Calculated properties

Within PBEsol, the CoIr (001) surface (No. 141) (3.7 Å film) (remark: doubtful) is found to have a magnetic moment of 0.7 μB/atom. In2Te5(II) was studied in PET-MAD-S 1.6+D3(BJ) (machine-learned potential), where its volume equals 34 Å³/atom. When In2Te5 (C2/c) is measured, the volume is 35.19 Å³/atom (diffraction). AlY2 (No. 62) was studied in optB88-vdW, where its density of states within about 0.4 eV of the Fermi level equals 0.949 states/eV per atom. Within LDA, Zr2Rh2InGa (Amm2) (remark: doubtful: it includes the strain energy of another functional's geometry) is found to have an energy of mixing from ZrRhGa and ZrRhIn in the P-6m2 structure of 23.14 meV/atom. Within r2SCAN+SOC, a neutral zinc-on-lanthanum antisite defect in Al3GaLa2Zn4 (No. 115) (30-atom cell) is found to have a density of states within about 0.4 eV of the Fermi level of 0.308 states/eV per atom. Neutral carbon at an interstitial site in MnNi2Pd (No. 123) (32-atom cell) was studied in TASK, where its density of states within about 0.4 eV of the Fermi level equals 0.591 states/eV per atom, its spin polarisation near the Fermi level equals -48.88 %, its net spin moment of the cell equals 42.19 μB and its largest spin moment on one atom equals 3.955 μB. Fe13In2Ga (Amm2) was studied in PBEsol, where its theoretical band gap equals 0.0 eV. Ge substituting for Al (site 1 of 2) in Ga3Al2BAs6 (P3m1) (1 in 6) was studied in LDA (remark: doubtful: it includes the strain energy of another functional's geometry), where its substitution energy equals 1.6 eV. The (11-20) surface of BaSrMgPd (R3m) (4.6 Å film) was studied in HSE06, where its theoretical band gap equals 0.0 eV. Within r2SCAN+D3(BJ), a boron atom occupying a mercury lattice site in cinnabar-type HgSe (8.33% B) is found to have a lattice constant c of 9.738 Å, a mean distance from the doped site to its 2 nearest neighbours of 2.076 Å and a change in volume per atom of -4.356 %. Within rev-vdW-DF2, GaLa2Zn7 (No. 115) is found to have a density of states within about 0.4 eV of the Fermi level of 0.574 states/eV per atom. Within r2SCAN+rVV10, the MgRu6V5 (001) surface (No. 71) (6.3 Å film) is found to have a density of states within about 0.2 eV of the Fermi level of 1.041 states/eV per atom. Within r2SCAN+D3(BJ), H3ILiN (No. 4) is found to have a theoretical widest gap near the Fermi level of 4.776 eV and a theoretical gap between filled and empty levels of 4.776 eV. A neutral vacancy on the aluminum sublattice (site 2 of 3) in Al6GaN8Y (No. 111) (32-atom cell) was studied in r²SCAN, where its net spin moment of the cell equals 3 μB and its largest spin moment on one atom equals 0.525 μB. The (001) surface of MoIrAl (Imma) (11.2 Å film) was studied in r2SCAN+SOC, where its surface energy equals 2.1 J/m2. Within r²SCAN, neutral oxygen at an interstitial site in rock-salt PbPo (32-atom cell, Po-rich) is found to have a formation energy of 0.1 eV. A manganese atom occupying an iron lattice site in FeNbSe2 (No. 14) (1 in 8) was studied in rVV10, where its density of states within about 0.4 eV of the Fermi level equals 0.565 states/eV per atom, its spin polarisation near the Fermi level equals -12.64 %, its net spin moment of the cell equals 14.04 μB and its largest spin moment on one atom equals 2.428 μB. Within HSE06, Ge2SSe (No. 8) is found to have a theoretical widest gap near the Fermi level of 0.449 eV and a theoretical gap between filled and empty levels of 0.449 eV. In the lab, Ge2SSe (alloy, Pnma) shows a band gap of 1.28 eV (optical absorption). Within HSE06+D3(BJ), Sb substituting for Te (next to 1 Hg and 3 Zn) in HgZnSTe (P2) (1 in 6) is found to have a theoretical widest gap near the Fermi level of 1.082 eV and a theoretical gap between filled and empty levels of 0.000 eV. Within PBEsol, Pt2Si2TiZr (No. 160) (remark: without LO-TO splitting) is found to have a highest zone-center phonon of 332 cm-1. A neutral vacancy on the antimony sublattice (site 2 of 3) in In4PSb3 (No. 160) (32-atom cell) was studied in HSE06, where its density of states within about 0.4 eV of the Fermi level equals 0.099 states/eV per atom. A neutral vacancy on the rubidium sublattice (13-fold site) in CoO2Rb5Te (No. 123) (36-atom cell, from the pure elements) was studied in LDA (remark: doubtful: it includes the strain energy of another functional's geometry), where its formation energy equals 1.4 eV. NiV8 (No. 139) was studied in r2SCAN-L, where its density of states within about 0.4 eV of the Fermi level equals 1.212 states/eV per atom. Within rMS-RPBEl, the Mg3Rh2RuSn3 (10-10) surface (No. 189) (6.5 Å film) (remark: doubtful: it includes the strain energy of another functional's geometry) is found to have a surface energy of 1.3 J/m2.